First-principles data

Gd2CO (R-3m) by r2SCAN → formation energy from the elements -1.80 eV atom⁻¹
monoclinic Tb$_{2}$Pt$_{3}$AuGe$_{2}$ (P2$_{1}$), no spin by PBE → shear modulus 21 GPa, tensile modulus 61 GPa
orthorhombic NaCoF$_{3}$ (Pnma) by PBE → net magnetic moment μ 0.00 μB per atom
trigonal CsCuMo$_{2}$O$_{8}$ (P-3m1) by HSE06 → computed minimum direct band gap 2.40 eV
NaPrMn2O6 (R32) by r2SCAN → formation energy from the elements -2.44 eV atom⁻¹
orthorhombic BaLa$_{4}$PtSi$_{4}$ (Cmcm) by r2SCAN → D$_{calc}$ 6.17 g/cm3, energy above the lowest-energy combination of other phases 47 meV per atom, atomization energy per atom 5.03 eV atom⁻¹, N(E$_{F}$) 0.59 per eV per atom
ε-Ag$_{3}$Sn by r2SCAN → formation energy from the elements 0.02 eV atom⁻¹ [lab value: formation enthalpy = -16.8 kJ/mol, or -0.0435 eV/atom (298 K)]
orthorhombic La$_{3}$Ag$_{4}$Sn$_{4}$ (Immm) by r2SCAN → D$_{calc}$ 7.87 g/cm3, energy above the lowest-energy combination of other phases -33 meV per atom, atomization energy per atom 3.95 eV atom⁻¹, N(E$_{F}$) 0.25 per eV per atom
monoclinic BeCoF$_{5}$ (C2/c) by r²SCAN+U → net magnetic moment μ 0.00 μB per atom
orthorhombic Sc$_{6}$Co$_{2}$In (Immm) by r2SCAN → V/N 20.3 A^3/atom
tetragonal LaMn$_{2}$GeSi (I4mm) by r2SCAN → K$_{0}$ 83 GPa
hexagonal NaSnP (P6$_{3}$mc) by HSEsol → net magnetic moment μ 0.00 μB per atom
rhombohedral CsTlF$_{3}$ (R-3) by DD-r²SCANH with spin-orbit coupling → computed band-gap energy 5.13 eV
monoclinic lithium orthoantimonate (Li$_{3}$SbO$_{4}$) (C2/c) by r2SCAN → V/N 9.5 A^3/atom [lab value: Li3SbO4 (P2/c): volume = 9.49 Å³/atom (293 K, diffraction)]
CsAlF4 (I-42m) by PBE → D$_{calc}$ 2.65 g/cm3, energy above the lowest-energy combination of other phases 33 meV per atom, atomization energy per atom 4.78 eV atom⁻¹
hexagonal EuAgBi (P6$_{3}$mc) by r2SCAN → D$_{calc}$ 9.27 g/cm3, energy above the lowest-energy combination of other phases -27 meV per atom, atomization energy per atom 3.14 eV atom⁻¹, N(E$_{F}$) 0.09 per eV per atom
monoclinic Na$_{2}$VTeO$_{6}$ (P2$_{1}$/c) by r2SCAN → net magnetic moment μ 0.10 μB per atom
orthorhombic RbB$_{2}$F$_{7}$ (Imm2) by r²SCAN0 → computed minimum direct band gap 11.30 eV, D$_{calc}$ 2.36 g/cm3, energy above the lowest-energy combination of other phases 26 meV per atom
K2PtAt6 (I4/mmm) by r²SCAN+rVV10 → formation energy from the elements -0.68 eV atom⁻¹
cubic Sc$_{3}$Ga (Pm-3m) by PBE → D$_{calc}$ 4.01 g/cm3, atomization energy per atom 4.07 eV atom⁻¹, N(E$_{F}$) 1.23 per eV per atom
cubic YCoTe (F-43m) by r2SCAN → formation energy from the elements -0.71 eV atom⁻¹
orthorhombic Rb$_{2}$PtTe (Cmcm) by r²SCAN+rVV10 → D$_{calc}$ 6.08 g/cm3, energy above the lowest-energy combination of other phases 182 meV per atom, atomization energy per atom 3.29 eV atom⁻¹
rhombohedral La$_{3}$Rh$_{2}$Te$_{2}$ (R-3m) by PBE → V/N 29.4 A^3/atom
tetragonal CsCuCl$_{2}$ (I4/mcm) by r2SCAN → D$_{calc}$ 3.35 g/cm3, atomization energy per atom 3.24 eV atom⁻¹